DFT results

CrB-type NiB, -1.6% equibiaxial strain in (100) by GGA-PBEsol → calculated band gap 0.0 eV; vs lab value: unstrained NiB (Cmcm): band gap 0 eV (metallic, no gap)
BGaP$_2$ in P$\bar{4}$m2 by PET-OMat-S (machine-learned potential) → volume 16 Å³ per atom
fluorite-type TiH$_2$ by HSE → calculated band gap 0.0 eV; vs lab value: band gap 0 eV (metallic, no gap)
NaCl-type SrSe by GGA-PBEsol → volume 30 Å³ per atom; vs lab value: volume 30.23 Å³/atom (diffraction)
Ga2NP in P3m1, on the lattice of Al2NP by GGA-PBEsol → mean distance to the nearest neighbour 2.042 Å, mean distance from the Ga site to its first shell of neighbours 2.032 Å
CsIn in Fd$\bar{3}$m by GGA-PBE → calculated band gap 0.0 eV
AlB2-type YB$_2$ in P6/mmm by GGA-PBEsol → resistivity times mean free path, ρλ (in the basal plane) 10.06 10⁻¹⁶ Ω m², resistivity times mean free path, ρλ (along c) 14.51 10⁻¹⁶ Ω m²
MoW2 in P-3m1, on the lattice of TiW2 by GGA-PBEsol → mean distance to the nearest neighbour 2.718 Å, mean distance from the Mo site to its 8 nearest neighbours 2.725 Å
B$_2$AsSb in P$\bar{4}$m2, +2% equibiaxial strain in (100) by HSE06@PBE → calculated smallest direct gap 1.277 eV
BaAgSb in P6$_3$/mmc by GGA-PBEsol → bulk modulus 46 GPa
YGaN$_2$ in P$\bar{4}$m2, -2% equibiaxial strain in (001) by r²SCAN → electron effective mass 0.24 electron masses
2H-ZnSe by PET-OMAD-S (machine-learned potential) → bulk modulus 64 GPa; vs lab value: ZnSe (F-43m): bulk modulus 62.5 GPa
antifluorite Li2Te in Fm-3m, +2.4% uniaxial strain along [111], other dimensions held by HSE → calculated smallest direct gap 3.827 eV
CdTe, at 1.5 GPa by PBE0 → calculated smallest direct gap 2.273 eV; vs lab value: CdTe (F-43m) at ambient pressure: band gap 1.44 eV (298 K)
chalcopyrite LiGaTe$_2$ by GGA-PBEsol → elastic constant C33 41.47 GPa, elastic constant C44 18.40 GPa, Poisson's ratio (Hill average) 0.316, longitudinal speed of sound in a polycrystal 3.132 km/s, transverse speed of sound in a polycrystal 1.626 km/s, elastic Debye temperature 175.6 K
Ga$_3$P$_2$Sb in I$\bar{4}$m2 by TASK → electron effective mass 0.21 electron masses
Al$_3$P$_2$As in P3m1 by GGA-PBE → electron effective mass 0.33 electron masses
antifluorite Rb$_2$Te by PBE+D2 → volume 50 Å³ per atom
TaWGe$_4$ in P4/mmm by GGA-PBE → volume 16 Å³ per atom
Ba$_2$NH in R$\bar{3}$m, +1% (0001) biaxial strain, out-of-plane dimension fixed by GGA-PBE → calculated smallest direct gap 1.344 eV
half-Heusler LiInGe in F-43m by GGA-PBEsol (remark: without LO-TO splitting) → highest zone-center phonon 258 cm⁻¹
Mg$_2$AgAu in P4/mmm by PET-OMAD-S (machine-learned potential) → elastic Debye temperature 244.0 K
KRhO$_2$ in R$\bar{3}$m by GGA-PBEsol → shear modulus (Hill average) 73.19 GPa, Young's modulus (Hill average) 184.8 GPa, elastic constant C11 280.1 GPa, elastic constant C12 80.81 GPa, elastic constant C13 72.38 GPa
rock-salt CaSe, at 4 GPa by LDA → electron effective mass 0.33 electron masses
ordered Sc$_{0.5}$In$_{0.5}$N in P$\bar{4}$m2, +1% equibiaxial strain in (001) by GGA-PBEsol → elastic constant C13 120.6 GPa, elastic constant C33 151.8 GPa, elastic constant C44 62.29 GPa, energy relative to the unstrained cell 1.046 meV/atom, mean in-plane stress, positive in tension 1.207 GPa, Poisson's ratio (Hill average) 0.354
zinc-blende GaAs in F-43m, at 4 GPa by GGA-PBEsol → lattice constant a 5.565 Å, density 5.573 g/cm³, mean distance to the nearest neighbour 2.410 Å, shortest distance from As to its first shell of neighbours 2.410 Å, longest distance from As to its first shell of neighbours 2.410 Å, change in volume -4.948 %; vs lab value: GaAs (F-43m): a = 5.65 Å (unstrained); GaAs (cubic, F-43m) at ambient pressure: density 5.32 g/cm³ (298 K)
cubic LaH$_2$, +1% (001) biaxial strain, out-of-plane dimension fixed by r²SCAN → phonon-limited resistivity at 300 K 23 μΩ cm; vs lab value: unstrained LaH2 (Fm-3m): resistivity 30 μΩ cm (295 K)
B$_2$NAs in P$\bar{4}$m2, at 3 GPa by rev-vdW-DF2 → volume 10 Å³ per atom
ordered Zr$_{0.5}$Hf$_{0.5}$C in P$\bar{6}$m2 by SCAN → density of states within about 0.2 eV of the Fermi level 0.135 states/eV per atom
CdS in P6$_3$/mmc by GGA-PBEsol → transverse speed of sound in a polycrystal 1.656 km/s, elastic Debye temperature 205.6 K; vs lab value: CdS (P63mc): transverse speed of sound 1.79 km/s, Debye temperature 219 K
Na3As-type Li$_3$P, +1% equibiaxial strain in (11$\bar{2}$0) by GW (G₀W₀@PBE) → calculated band gap 1.4 eV
B2 MgAg by r²SCAN → phonon-limited resistivity at 300 K 4 μΩ cm; vs lab value: resistivity 4.873 μΩ cm